Simulation summary

trigonal Hf2 S2 Se4 V1 (space group #156), on the lattice of Hf2ZrS2Se4 by PBEsol+SOC → net magnetization 0.12 μB per atom
tetragonal Al3 La1 Si1 (space group #107) by PBEsol+D3(BJ) → formation energy -0.40 eV per atom
rhombohedral ordered MgS0.5Te0.5 (space group #160) by PBEsol → V/N 27.5 Å³/atom
monoclinic B1 Cl1 Mg2 N2 (space group #15) by PBEsol → V/N 14.8 Å³/atom [experimental value: B1 Cl1 Mg2 N2 (Pbca): volume = 14.26 Å³/atom (diffraction)]
Cs3K2AuSb2 (space group R-3m) by r2SCAN → V/N 41.4 Å³/atom
tetragonal Cu1 Hf4 Sc1 (space group #123) by r2SCAN → formation energy -0.03 eV per atom
tetragonal Cd1 Mg1 Se4 Zn2 (space group #121) by PET-MAD-S 1.6+D3(BJ) (machine-learned potential) → bulk modulus B 56 GPa
orthorhombic B1 Fe1 (space group #63), +4.5% shear strain between [100] and [001] by r²SCAN+rVV10 → calculated energy gap 0.00 eV [experimental value: unstrained B1 Fe1 (Pnma): band gap = 0 eV (a metal, no gap)]
PbCl2 (space group P21/m), +1.5% biaxial strain in the (100) plane, other dimensions held by HSE06 → calculated energy gap 4.37 eV [experimental value: PbCl2 (Pnma): band gap = 4.86 eV (probably a direct gap, at an unstated temperature, from optical spectra, on microcrystals embedded in NaCl)]
Hg2Te2Se3S (space group Cm) by CAM-B3LYP+SOC → calculated minimum direct band gap 3.507 eV
BeCu2GeSe3S (space group Cm) by SOGGA → V/N 18.9 Å³/atom
tetragonal Al1 Ga2 P2 Sb1 (space group #119), at 4.5 GPa by HSEsol → calculated energy gap 1.28 eV
tetragonal Cu1 Ru1 (space group #123) by rSCAN (remark: doubtful: it includes the strain energy of another functional's geometry) → formation energy 0.38 eV per atom
tetragonal Sn1 V2 (space group #139), at 3 GPa by HSE06 → lowest optical phonon frequency at Γ (imaginary shown as negative) 187.8 1/cm
monoclinic Ag1 Se2 Y1 (space group #5) by vdW-DF-cx → V/N 24.1 Å³/atom
orthorhombic Al5 As6 In1 (space group #21) by PBEsol → directionally averaged hole effective mass (harmonic mean) 0.255 m0, G_VRH 36.87 GPa, isotropic Young's modulus in the Voigt–Reuss–Hill (VRH) scheme 93.95 GPa, polycrystalline Poisson's ratio ν (Hill average) 0.274, calculated Vickers hardness (empirical relation) 5.567 GPa
K2LiI2Br (space group Immm) by r2SCAN → crystallographic density Dx 3.161 g/cm^3, ⟨dNN⟩ 3.114 angstrom, unit-cell parameter a 4.495 angstrom, unit cell dimension b 6.928 angstrom, cell length c 14.13 angstrom, average distance from the Li site to its 6 nearest neighbors 3.179 angstrom
tetragonal Ni2 Si2 Sr1 (space group #139), -1.2% biaxial strain in the (001) plane by LDA (VWN) → density of states N(E) averaged over approximately EF ± 0.2 eV 0.586 states/eV per atom
trigonal Au1 Ni1 Pd1 Sn1 (space group #156) by PBEsol → bulk modulus B 124 GPa
LaYCu4 (space group F-43m) by SevenNet-0 (machine-learned potential) → lowest optical phonon frequency at Γ (imaginary shown as negative) 74.24 1/cm
cubic Cu1 Mg1 Pd1 Y1 (space group #216) by r2SCAN → formation energy -0.48 eV per atom
Na3Li3TePo2 (space group Imm2), +2.25% uniaxial strain along [001], other dimensions held by PBEsol → lowest optical phonon frequency at Γ (imaginary shown as negative) 40.72 1/cm, average high-frequency dielectric constant 5.215, n_avg (long-wavelength limit, mean over directions) 2.284
monoclinic C6 Ca1 Mg3 (space group #6) by PBEsol+D3(BJ) → calculated energy gap 1.22 eV
AgCuSc2Se4 (space group I-42m) by PET-MAD-S 1.6+D3(BJ) (machine-learned potential) (remark: without LO-TO splitting) → highest-frequency Γ mode without LO–TO splitting 273 1/cm